We ran LDA on a sheet of Bi2Sb2Se3Te3 (Cm) (1 layer) and found that its calculated Eg (direct) is 1.032 eV.
When a 2D slab of gamma-GaSe (3L) is calculated with rev-vdW-DF2, the calculated Eg (direct) is 1.139 eV. In experiments on GaSe (R3m), the band gap is 3.0 eV (film, doped, 2 layers, 77 K, Scanning tunnelling spectroscopy).
We ran LDA on monoclinic Sn2Ge2SSe3 (Pm, monoclinic) and found that its calculated Eg (direct) is 0.766 eV.
We ran HSE06 on a (10-10)-oriented surface of wurtzite InAs (t_film = 15.1 Å) and found that its calculated Eg (direct) is 0.919 eV. When InAs (wurtzite, P63mc) is measured, the band gap is 0.44 eV (nanostructure, 300 K, polarized photocurrent spectroscopy).